Simulation summary

Crystal  Space group  Case  Functional  Result  experiment
Ba3CaTa2O9  P-3m1  +1.5% shear strain between [1-100] and [11-20]  DFT-HSE06  computed smallest valence-to-conduction band gap at the same k-point 4.979 eV  -
Hf$_2$SSe$_5$Ti  Cm, No. 8  -  SCAN+rVV10  computed smallest valence-to-conduction band gap at the same k-point 0.300 eV  -
Ba$_3$SeTe$_2$  P-3m1, No. 164  -  DD-PBE0  computed smallest valence-to-conduction band gap at the same k-point 2.933 eV  -
AlN$_2$Sc  Pmc2$_1$, No. 26  +1.5% uniaxial strain along [010]  DFT-HSE06  computed smallest valence-to-conduction band gap at the same k-point 3.230 eV  -
BaO$_2$Zn  Cmcm, No. 63  -  GLLB-SC  computed smallest valence-to-conduction band gap at the same k-point 4.409 eV  -
Rb2ZrCl2Br4  C2/m  -1% uniaxial strain along [010]  DFT-HSE06  computed smallest valence-to-conduction band gap at the same k-point 4.029 eV  -
In4AlGaP4Sb2  P1  -  DFT-r2SCAN  computed smallest valence-to-conduction band gap at the same k-point 0.536 eV  -
MgSeTe$_2$Zn$_2$  Imm2, No. 44  +6.75% shear strain between [100] and [010]  DFT-HSE06  computed smallest valence-to-conduction band gap at the same k-point 2.460 eV  -
MgGeP2  Pna21  -  TASK  computed smallest valence-to-conduction band gap at the same k-point 2.427 eV  MgGeP2 (sphalerite, F-43m): band gap 2.0 eV
4H-GaSe  -  -1% uniaxial strain along [11-20]  DFT (LDA)  computed smallest valence-to-conduction band gap at the same k-point 0.832 eV  GaSe (P63mc): band gap 3.5 eV (film, 1 layer, 77 K, scanning tunnelling spectroscopy)
3R-WS2  R3m  +2.4% biaxial strain in the (0001) plane, other dimensions held  HSE06+D3(BJ)  computed smallest valence-to-conduction band gap at the same k-point 2.001 eV  unstrained WS2 (3R, R3m): smallest direct gap 2.06 eV (77 K, A exciton transition energy, exciton binding not added)
HfSn2S6  R-3  -  rVV10  computed smallest valence-to-conduction band gap at the same k-point 0.703 eV  -
AsCs$_2$F$_6$K  Fm-3m, No. 225  -  DFT-HSE06  computed smallest valence-to-conduction band gap at the same k-point 6.008 eV  -
HfPtSe3Te  P3m1  +1.5% biaxial strain in the (0001) plane  HSEsol  computed smallest valence-to-conduction band gap at the same k-point 1.051 eV  -
AlBeGaSe$_4$  I-4, No. 82  +0.8% biaxial strain in the (001) plane  WC  computed smallest valence-to-conduction band gap at the same k-point 1.665 eV  -
Th3Te3H3IBr2  Cm  -  HSE06+D3(BJ)  computed smallest valence-to-conduction band gap at the same k-point 2.791 eV; directional harmonic mean hole mass ⟨1/m$_h$*⟩⁻¹ 0.809 m0; G$_H$ 24.43 GPa; Young's modulus (Voigt–Reuss–Hill average) 60.34 GPa; Hill-averaged Poisson ratio 0.235  -
Zn2Pb3S3Se2  R-3m  -  HISS  computed smallest valence-to-conduction band gap at the same k-point 1.236 eV; directional harmonic mean hole mass ⟨1/m$_h$*⟩⁻¹ 0.244 m0  -
AsGa$_2$InS$_3$  Cm, No. 8  -  MGGAC  computed smallest valence-to-conduction band gap at the same k-point 1.723 eV  -
CRb  P-62m, No. 189  -  DFT (LDA)  computed smallest valence-to-conduction band gap at the same k-point 3.483 eV  -
Ba3CaSe4  P4/mmm  -4.5% uniaxial strain along [110]  DFT-PBEsol  computed smallest valence-to-conduction band gap at the same k-point 1.525 eV  -
CdMgMoO$_6$Sr  F-43m, No. 216  -  DFT-HSE06  computed smallest valence-to-conduction band gap at the same k-point 1.881 eV  -
B1 NY  -  -  DFT-HSE06  computed smallest valence-to-conduction band gap at the same k-point 1.537 eV  smallest direct gap 1.45 eV (powder, optical absorption edge)
CdMgSe$_3$TeZn$_2$  Cm, No. 8  +0.75% shear strain between [010] and [001]  DFT-HSE06  computed smallest valence-to-conduction band gap at the same k-point 2.163 eV  -
rock salt PbSe  Fm-3m, No. 225  +4.5% shear strain between [110] and [001]  GAM  computed smallest valence-to-conduction band gap at the same k-point 0.456 eV  unstrained PbSe (rocksalt, Fm-3m): smallest direct gap 0.29 eV (300 K)